Simulation summary

rev-vdW-DF2 predicts that tetragonal VTiHf2N (space group P4/mmm) (lattice parameters set to Hf2TiTaN values) has a theoretical VBM–CBM gap of 0.00 eV.
DFT-r2SCAN gives La5AuS8 (space group I-4) a theoretical minimum vertical band gap of 1.765 eV.
Measurements on FeAsO4 (P21/c) find an ordered moment of 4.01 μB (for Fe, 4.2 K, time-of-flight neutron powder diffraction). BLYP+U predicts that FeAsO4 (space group I41md) has a maximum local spin moment of 4.432 Bohr magnetons.
DFT-PBEsol gives Li2S (space group Pnma) a total (electronic + ionic) dielectric constant of 13.4.
DFT-r2SCAN gives orthorhombic NiNb5 (space group Cmmm) (+2% (001) biaxial strain, out-of-plane dimension fixed) a lowest optical phonon frequency at Γ (imaginary shown as negative) of 85.32 cm^-1.
AM05 gives tetragonal Sn2Cd2MgTe5 (space group I-4m2) a formation energy per atom of -0.30 eV atom⁻¹.
DFT-HSE06 gives La4IrZn3 (space group P4/mmm) an average DOS within approximately ±0.2 eV of the Fermi level of 0.574 states/eV per atom, a Voigt–Reuss–Hill shear modulus of 24.65 GPa, a Young's modulus (Voigt–Reuss–Hill average) of 64.88 GPa, an elastic stiffness coefficient c11 of 98.51 GPa, an elastic stiffness coefficient c12 of 40.24 GPa and an elastic stiffness coefficient c13 of 41.26 GPa.
DFT (LDA) gives hexagonal Sc2SbBi (space group P6_3/mmc) a formation energy per atom of -0.95 eV atom⁻¹.
rVV10 gives rhombohedral Pt2HfTe6 (space group R-3) an elastic stiffness coefficient c33 of 28.43 GPa, an elastic stiffness coefficient c44 of 12.88 GPa and a ν_VRH of 0.318.
MS0 gives BaAg2Cl8 (space group I422) a formation energy per atom of -0.97 eV atom⁻¹.
DFT-PBEsol gives monoclinic Bi2RbNaS4 (space group C2) an electron effective mass of 0.47 mₑ.
DFT-PBEsol predicts that monoclinic GaAlSc6Si4 (space group C2/m) ((001) biaxial strain, ε = +1.6%) has a volume per atom of 18.7 A^3/atom.
DFT-HSE06 predicts that tetragonal Ag2MgGeSe4 (space group I-42m) has a theoretical minimum vertical band gap of 1.189 eV.
DFT-PBEsol predicts that In3AlP3As (space group Amm2) has a volume per atom of 24.7 A^3/atom.
DFT-PBEsol gives hexagonal RuZrC (space group P-62m) (remark: without LO-TO splitting) an ω_max(Γ) of 428 cm^-1.
rSCAN gives tetragonal ZnPdV4 (space group P4/mmm) (remark: doubtful: it includes the strain energy of another functional's geometry) a formation energy per atom of -0.07 eV atom⁻¹.
revTPSS gives tetragonal Mo2YLaB2N2 (space group P4mm) a formation energy per atom of -0.88 eV atom⁻¹.
DFT-HSE06 predicts that trigonal RhIrBaO6 (space group P312) (+1% uniaxial deformation along [0001]) has a lowest optical phonon frequency at Γ (imaginary shown as negative) of 77.02 cm^-1.
LAK gives rhombohedral GeC (germanium carbide) (space group R3m) a volume per atom of 12.4 A^3/atom.
DFT-HSE06 predicts that Be2Zn3CdSe2Te4 (space group C2) (+1% uniaxial strain along [100]) (remark: without LO-TO splitting) has an ω_max(Γ) of 463 cm^-1.
DFT-r2SCAN predicts that orthorhombic Co2MoTa3 (space group Fmm2) has a lowest optical phonon frequency at Γ (imaginary shown as negative) of 97.34 cm^-1.
DFT (LDA) predicts that cubic InRh2Co (space group Fm-3m) has a magnetization M of 0.73 μB/atom.
r2SCAN+rVV10 predicts that rhombohedral NiCo3GeSi3 (space group R3) has a volume per atom of 10.9 A^3/atom.
DFT (LDA) gives trigonal Ga3NPSb (space group P3m1) an average DOS within approximately ±0.2 eV of the Fermi level of 0.171 states/eV per atom.